Calculated properties

| Crystal | Space group | System | experiment | Theory | Calculated band gap [eV] |
|---|---|---|---|---|---|
| BTe₃O₃F₁₅ | P6₃/m | +1.5% biaxial strain in the (0001) plane | - | evGW0@r2SCAN | 9.69 |
| Cu₃AgCo₂ | P4/mmm | on the lattice of Pt2AgCu3 | - | AM05 | 0.00 |
| MgTaRuCu | P4222 | - | - | optB86b-vdW | 0.00 |
| CdSiSbAs | I2₁2₁2₁ | - | - | HSE06 hybrid DFT | 0.81 |
| Ni₇Pd₂Fe₂Mn | Pmm2 | -3% biaxial strain in the (001) plane | - | rMS-RPBEl | 0.00 |
| Cu3Ni3Sn2 | Pm | -2.4% biaxial strain in the (010) plane | - | PBEsol+DMFT | 0.00 |
| TaLaMg₂O₆ | R3̄ | - | - | rMS-RPBEl | 4.48 |
| beta-TeO2 | Pbca | -1.6% uniaxial strain along [001] | unstrained TeO2 (Pbca): optical gap 3.7 eV (optical absorption) | rev-vdW-DF2 | 2.03 |